VASP (PBE+U) gives C–Ge in Al4Ga32N36 an E_t − E_v of 0.2993 eV, a hole capture barrier ΔE_b of 0.00131 eV, a DLTS T_max of 138 K and an E_em of 2.86 eV.

PET-MAD gives a HoPdIn(11-21) slab (space group P-62m) an adsorption energy of intact N2 from a machine-learned potential, with geometries optimized by the same potential of -0.43 eV.

Our DFT code (PBE, five facets) predicts that AuIn2 (C1) with In richness of 0.2 has a percentage of dominant facets of 40.2 %.

r2SCAN gives a Ta2Au(001) slab (space group Cmme) a vacuum work function of 4.18 eV.

HSE06+D3 predicts that CuAl2Te3I (space group Cm) has a V/N of 29.3 Å³ per atom.

PET-OMat, by classical dynamics predicts that Bi2UO6 (space group P-3m1) (element: O, temperature: 1200, vacancies: 2) has a log₁₀ D*(O) (value or upper bound, 1200 K, 2% O vacancies, uMLIP MD) of -5.35 cm²/s, a base-10 logarithm of the oxygen ion conductivity (or its upper limit) at 1200 K with 2% vacancies on the oxygen sublattice from molecular dynamics using a universal machine-learning potential of 0.61 S/cm and an E_a for O diffusion (2% O-site vacancies, uMLIP-MD) of 0.35 eV.

r2SCAN predicts that VNiPt6 (space group Pm) (remark: the magnetic order is undecided) has a max. atomic moment of 1.31 μ_B, a volume magnetization μ_0M of 0.13 T, an abs((N_↑ − N_↓)/(N_↑ + N_↓)) at E_F of 14 % and an energy gain of the FM state over the most stable alternative spin configuration of -11 meV per magnetic atom.

vdW-DF3-opt2 predicts that CsAs4O6Cl (space group P6/mmm) has a V/N of 19.1 Å³ per atom.

r2SCAN gives 4H-SiC (space group P63mc) a V/N of 10.3 Å³ per atom. In the lab, SiC (R3m) shows a volume of 10.36 Å³/atom (diffraction).

PBE gives Rh2BeH2 (space group I4/mmm) a V/N of 8.4 Å³ per atom.

r2SCAN gives Ti3NiCu2 (space group P4/mmm) a total magnetic moment per atom of 0.57 μB per atom.

Our DFT code (r2SCAN) predicts that thallium-doped SnO with a dopant concentration of 10^18.5 cm⁻³, annealed at 250 °C after growth at 300 °C, an anion share of 1 and a hydrogen partial pressure of 10^−2 bar (remark: hydrogen from H2 or its compound with the anion, whichever gives it the lower chemical potential; in holes, at the solubility limit) has a log10 of the maximum achievable doping in cm⁻³ of 19.48.

r2SCAN+rVV10 gives Na2ZnS2 (space group Ibam) an E_form of -1.18 eV atom⁻¹.

r2SCAN gives Ca5Pd2Bi (space group I4/mcm) a V/N of 28.6 Å³ per atom.

r2SCAN gives EuPdCu4 (space group P-6m2) a total magnetic moment per atom of 1.17 μB per atom.

effective-mass theory with HSE06 parameters and dopant level predicts that GaAs at strain ε = +0.6% (Ge content 2.3×10¹³ cm⁻³) has an E_bind of 25.9 meV and a r_rms of 3.67 nm.